Computed values

- WC-type NbN (space group P-6m2), at 9 GPa: AM05 density of states within about 0.2 eV of the Fermi energy 0.119 states/eV per atom, direction-averaged ω_p 1.765 eV, directionally averaged resistivity–mean free path product 53.05 10⁻¹⁶ Ω m², in-plane ρ_0 × λ (⊥ c) 48.36 10⁻¹⁶ Ω m², out-of-plane (c-axis) ρλ product 65.84 10⁻¹⁶ Ω m² [observed: NbN (Fm-3m): plasma energy 8.89 eV (film, Drude-Lorentz fit to a published dielectric function)]
- monoclinic Sn2Pt2S7Se (space group Cm, No. 8), -1.5% uniaxial strain along [100]: optB88-vdW harmonic mean of the directional hole effective masses 0.809 m₀
- Sc5AlN6 (space group P31m): AM05 CBM effective mass 0.45 m₀
- tetragonal Ru4Pt2NiAl7 (space group P4mm, No. 99), at 6 GPa: SCAN density of states within about 0.4 eV of the Fermi energy 0.401 states/eV per atom